compound; space group; measured; theory; volume [Å³/atom]
tetragonal Ca2Ga2SiO6(OH)2; No. 121; Ca2Ga2SiO6(OH)2 (I-4): volume = 11.89 Å³/atom (diffraction); r2SCAN+rVV10; 11.7